Within GGA-PBE, beta-Ge3N4 (P63/m) (remark: doubtful) is found to have a hole effective mass (harmonic mean over directions) of 6.055 m_e.
Within GGA-PBE, monoclinic LiBaB3S6 (Cc, monoclinic) (+3% biaxial strain in the (001) plane, other dimensions held) (remark: doubtful) is found to have an effective mass of electrons of 1.71 m_e.
BaPbHf2O6 (P4/mmm) was studied in HSE06@PBE, where its calculated lowest direct band-gap energy E_dir equals 4.866 eV.
In experiments on unstrained SiO2 (rutile (stishovite), P42/mnm), the highest zone-centre phonon is 967 cm⁻¹ (Raman scattering). Within non-SCC DFTB (tight binding), β-tridymite SiO2 (P63/mmc) (+1.6% uniaxial strain along [0001], other dimensions held) (remark: without LO-TO splitting) is found to have a highest phonon wavenumber at q = 0 (without LO–TO splitting) of 1250 cm^-1.
Within r²SCAN, trigonal InBNSb (P3m1, trigonal) is found to have a C33 of 235.6 GPa, a C44 of 31.60 GPa, a Hill-averaged Poisson ratio of 0.281, a longitudinal sound velocity vl (polycrystalline) of 5.117 km s⁻¹, a polycrystalline transverse sound velocity of 2.825 km s⁻¹ and a Debye temperature ΘD from the average sound velocity of 361.7 K.
In experiments on MgSnN2 (alloy, Fm-3m), the band gap is 2.3 eV. orthorhombic MgSnN2 (Pna2_1, orthorhombic) was studied in r²SCAN, where its calculated bandgap energy equals 1.58 eV.
monoclinic CaZrCd4Sb4 (P2/m, monoclinic) (-1% biaxial strain in the (001) plane) was studied in PET-OMAD-S (machine-learned potential) (remark: doubtful: it relaxed to a cell whose proportions differ from the given one's by over 8%), where its volume per atom equals 26.3 Å³ per atom.
Experimentally, unstrained ScAlO3 (Pnma) has a volume of 9.30 Å³/atom (293 K, diffraction). rhombohedral ScAlO3 (R3c, rhombohedral) (-1.6% biaxial strain in the (0001) plane) was studied in GGA-PBEsol, where its volume per atom equals 9.6 Å³ per atom.
tetragonal PbTi2HfO6 (P4/mmm, tetragonal) was studied in MACE-MPA-0 (machine-learned potential), where its volume per atom equals 11.8 Å³ per atom.
Within GGA-PBE, CrNi2Pb3 (I41/amd) is found to have a unit-cell parameter a of 8.866 Å and a c of 12.55 Å.
Within GGA-PBE, trigonal ordered Mg0.5Zn0.5Te (P3m1, trigonal) is found to have a hole effective mass (harmonic mean over directions) of 0.291 m_e.
rock-salt HfC (Fm-3m, cubic) (-1% uniaxial strain along [001]) was studied in GGA-PBE, where its DOS within ~0.2 eV of EF equals 0.141 states/eV per atom, its E_strain equals 2.087 meV per atom and its σ (uniaxial, tension positive) equals -4.986 GPa.
rhombohedral ordered InP0.5As0.5 (R3m, rhombohedral) (+1.2% biaxial strain in the (11-20) plane) was studied in MACE-MPA-0 (machine-learned potential), where its E_strain equals 2.676 meV per atom and its mean in-plane stress (negative in compression) equals 1.260 GPa.
rhombohedral ordered In0.75Al0.25As (R3m, rhombohedral) (+0.75% biaxial strain in the (0001) plane) was studied in GGA-PBE, where its E_strain equals 1.086 meV per atom and its mean in-plane stress (negative in compression) equals 0.824 GPa.
tetragonal NiPt6Ge (P4/mmm, tetragonal) was studied in WC (remark: doubtful), where its highest spin moment of any atom equals 0.704 μB.
rhombohedral ScTaC2 (R-3m, rhombohedral) was studied in LAK, where its calculated bandgap energy equals 0.00 eV.
Cd2Zn2S3Se (P3m1) (on the lattice of Mg2Zn2S3Se) was studied in GGA-PBE, where its lowest zone-centre optic mode frequency (negative when imaginary) equals 29.82 cm^-1.
Within GGA-PBE, tetragonal Sr2MgWO6 (I4/m, tetragonal) (-3.6% biaxial strain in the (001) plane) is found to have a lowest zone-centre optic mode frequency (negative when imaginary) of 107.1 cm^-1, an ε∞ (isotropic average) of 4.371, a mean long-wavelength refractive index of 2.091 and an optical birefringence (extraordinary minus ordinary) of 0.025.
Measurements on CdTe (zincblende, F-43m) find a formation enthalpy of -22.1 kcal/mol. Within r2SCAN+D3(BJ), cinnabar-phase CdTe is found to have an E_f of -0.44 eV/atom.
Within LAK, trigonal HfSi3C4 (P3m1, trigonal) (at 15 GPa) (remark: doubtful) is found to have an effective mass of electrons of 0.81 m_e.
monoclinic W4Mo2Ir3Ag3 (Pm, monoclinic) (-2% biaxial strain in the (001) plane) was studied in r²SCAN, where its longest Ag bond length in the first coordination shell equals 2.881 Å and its out-of-plane strain normal to (001) equals 1.939 %.
Within GGA-PBEsol, Sr2TiMoO6 (I4/m) (+2% biaxial strain in the (110) plane) is found to have a net spin moment of 0.00 Bohr magnetons per atom.
Within GGA-PBE, Tl2Au2SnS4 (Ibam) is found to have an effective mass of electrons of 0.44 m_e.
trigonal HfTa3C2N2 (P3m1, trigonal) (-0.8% uniaxial strain along [0001]) was studied in GGA-PBE, where its calculated bandgap energy equals 0.00 eV.
ZrCrN2 (P-6m2) was studied in GGA-PBE (remark: doubtful), where its net spin moment equals 0.53 Bohr magnetons per atom.
cinnabar-type HgTe (+0.5% biaxial strain in the (0001) plane) was studied in LDA (remark: doubtful: it relaxed to a cell whose proportions differ from the given one's by over 8%), where its E_strain equals 0.294 meV per atom and its mean in-plane stress (negative in compression) equals 0.340 GPa.
orthorhombic InGaAlAs3 (Fdd2, orthorhombic) was studied in PET-OMAD-S (machine-learned potential), where its volume per atom equals 24.5 Å³ per atom.
Within rev-vdW-DF2, a sheet of Sc2PCl2I is found to have an IP of 4.88 eV.
Within EAM (force field), cubic Pt3Au (Pm-3m, cubic) (on the lattice of Fe3Au) is found to have a longitudinal sound velocity vl (polycrystalline) of 5.143 km s⁻¹, a polycrystalline transverse sound velocity of 1.774 km s⁻¹ and a Debye temperature ΘD from the average sound velocity of 255.8 K.
Within SevenNet-l3i5 (machine-learned potential), orthorhombic MnFe2PtB2 (Cmm2, orthorhombic) is found to have a volume per atom of 9.9 Å³ per atom.
Within GGA-PBE, AgZn (P4/mmm) (started as P4/mmm) is found to have a DOS within ~0.2 eV of EF of 0.243 states/eV per atom and an average vF of 14.34 10⁵ m/s.
In the lab, TaAl3 (I4/mmm) shows a volume of 15.75 Å³/atom (293 K, diffraction). Within vdW-DF-C09, D022 TaAl3 (I4/mmm) is found to have a volume per atom of 15.8 Å³ per atom.